DFT results

| Formula | Space group | Functional | Average volume per atom [Å³/atom] | experiment |
|---|---|---|---|---|
| Sr6Al3GaAs8 | P1 | PET-OMAD-S+D3(BJ) (machine-learned potential) | 25 | - |
| CoNi | P-6m2 | PET-OMat-S (machine-learned potential) | 11 | - |
| MgAgLa4HgSn | Pmmm | HISS | 30 | - |
| Y2Se3 | Fddd | HSE | 29 | - |
| Zr3AlN | Cmcm | r²SCAN | 17 | - |
| InBiS2 | C2/m | SevenNet-l3i5 (machine-learned potential) | 27 | - |
| Ca2YAu3 | Cmmm | r2SCAN+SOC | 23 | - |
| Ca2CdO3 | P-3m1 | MACE-MPA-0 (machine-learned potential) | 14 | - |
| Y3Ge4 | Cmcm | r²SCAN | 22 | - |
| strontium metavanadate | C2/m | GGA-PBEsol | 13 | SrV2O6 (Pnma): volume 12.49 Å³/atom (diffraction) |
| Fe3Pt4Ni2 | C2/m | r²SCAN | 13 | - |
| Ca4Rh4SnSi2GeN4 | Pm | GGA-PBEsol | 16 | - |
| Y3Sn2Ge2 | Cmcm | r²SCAN | 25 | - |
| TaNb7Ru | Imm2 | PET-OMat-S (machine-learned potential) | 18 | - |
| YRhPdIn | F-43m | GGA-PBEsol | 18 | - |
| Hf2CoNiSi4 | Pm | GGA-PBEsol | 14 | - |